tantalum pentoxide in I4/mmm by PBE -> volume 19.0 A^3/atom [measured: Ta2O5 (Pmmm): volume 12.73 Å³/atom (diffraction)]
GaInHgTe4 in I-4, +2.25% equibiaxial strain in (001), other strain components zero by PET-OMAD-S (machine-learned potential) (remark: without LO-TO splitting) -> highest Γ-point phonon frequency 196 cm-1
NbWTe4, sheet by PBE+SOC -> work function φ 4.87 eV
Ni2Sc2Ba4O9 in Fmmm by PBE+U -> a-axis lattice constant 8.334 Å, lattice constant b 8.493 Å, cell length c 15.74 Å
GaMoTa2 in Fm-3m by PBE -> volume 16.8 A^3/atom
AuNaC2N2 in R-3, 7.5 GPa by SevenNet-l3i5 (machine-learned potential) -> volume 14.5 A^3/atom
PbScSe2I in I-4m2, in the unit cell of ScSnSe2I by r2SCAN -> calculated electronic band gap 1.32 eV
Sn2Ca2SrBa in Pmn21, under +5.4% shear between [001] and [100] by PET-OMAD-S (machine-learned potential) -> E_strain 7.533 meV atom⁻¹, stress in shear 1.288 GPa
LiAuB2C2 in Imm2 by PET-OMAD-S (machine-learned potential) (remark: without LO-TO splitting) -> highest Γ-point phonon frequency 1119 cm-1
lanthanum tantalate in P-4m2 by MACE-MPA-0 (machine-learned potential) -> volume 12.6 A^3/atom [measured: LaTaO4 (Cmc21): volume 13.61 Å³/atom (diffraction)]
YGa2Al3N6 in Cm by HSE06@PBE -> calculated Eg^dir 3.846 eV
ω-tantalum in P6/mmm by rVV10 (remark: without LO-TO splitting) -> highest Γ-point phonon frequency 152 cm-1
GaInO3 in R-3, biaxially strained by -1.2% in the (0001) plane by PET-MAD-S 1.6 (machine-learned potential) -> E_strain 4.081 meV atom⁻¹, mean in-plane stress σ∥ (positive = tensile) -4.967 GPa
LaB6 in Pm-3m, +1.5% shear strain between [110] and [001] by PET-OMat-S (machine-learned potential) -> lowest ω_opt(Γ) (< 0 if imaginary) 160.1 cm-1
Hf2N2Te in P-3m1 by r2SCAN -> DOS within ~0.2 eV of EF 0.094 states/eV per atom, VRH shear modulus G 78.66 GPa, Young's modulus (Voigt–Reuss–Hill average) 201.4 GPa, C11 265.4 GPa, C12 129.9 GPa, C13 85.13 GPa
Hg5S2Se2Te in Imm2, under +1.5% shear between [010] and [100] by PBEsol -> E_strain 0.147 meV atom⁻¹, stress in shear 0.111 GPa
MoTiHfN3 in P3m1 by PET-OMat-S (machine-learned potential) (remark: without LO-TO splitting) -> highest Γ-point phonon frequency 524 cm-1
ordered Mg0.25Cd0.75O in P3m1, uniaxial [0001] strain of -1% by LDA -> E_strain 0.338 meV atom⁻¹, uniaxial stress (+ tensile, − compressive) -0.688 GPa
Th2In in I4/mcm by r2SCAN+SOC -> calculated electronic band gap 0.00 eV
CaSn2ZnO4 in I4mm by PBE+D3(BJ) -> ρ_calc 4.795 g/cc, ⟨dNN⟩ 2.091 Å, a-axis lattice constant 5.558 Å, cell length c 9.122 Å, average of the 4 shortest interatomic distances from the Ca site 2.276 Å
PbCoH3 in Cmcm by rev-vdW-DF2 -> ρ_calc 7.897 g/cc, ⟨dNN⟩ 1.491 Å, a-axis lattice constant 3.284 Å, lattice constant b 13.91 Å, cell length c 4.956 Å, average of the 3 shortest interatomic distances from the Pb site 2.493 Å
InAlAsSb in R3m, +6.75% shear strain between [0001] and [11-20] by PBEsol -> ⟨dNN⟩ 2.602 Å, d_min(Al–first shell) 2.556 Å, maximum distance from Al to its first-shell neighbors 2.660 Å
YbSi in Cmcm, +0.8% uniaxial strain along [100] by r2SCAN -> lowest ω_opt(Γ) (< 0 if imaginary) 83.78 cm-1
PbAg4SrO4 in C2 by r2SCAN -> mh* (harmonic average over directions) 1.387 m₀
TiAl2SrO6 in P4/mmm, in the unit cell of SrAl2HfO6 by PBEsol -> C33 348.4 GPa, C44 114.4 GPa, Poisson's ratio from the Hill-averaged bulk and shear moduli 0.231, polycrystalline longitudinal sound velocity 8.555 km s⁻¹, transverse sound velocity vt of the polycrystalline aggregate 5.060 km s⁻¹, θD from elastic constants 775.9 K
V2MgCaP4 in P4/mmm by MACE-MPA-0 (machine-learned potential) (remark: without LO-TO splitting) -> highest Γ-point phonon frequency 429 cm-1
beryllium in P63/mmc by PBEsol -> volume 7.9 A^3/atom [measured: volume 8.11 Å³/atom (diffraction)]
Ga4In3P7 in R3m by PBEsol -> average electron effective mass 0.10 m₀
Sc2Se2Te, nanosheet, isotropic in-plane strain of +3.6% by HSEsol -> calculated Eg^dir 2.422 eV
SnCo2Sr2O7 in P-421m by r2SCAN -> net spin moment 0.00 μB/atom
CuNaH2O2 in Pm by PBEsol -> ρ_calc 3.542 g/cc, ⟨dNN⟩ 1.361 Å, a-axis lattice constant 3.053 Å, lattice constant b 3.704 Å, cell length c 5.211 Å, lattice angle β of the conventional cell 106.5 deg
Pt2NCl in P-4m2, +1.6% biaxial strain in the (001) plane by PBE -> E_strain 3.127 meV atom⁻¹, mean in-plane stress σ∥ (positive = tensile) 2.091 GPa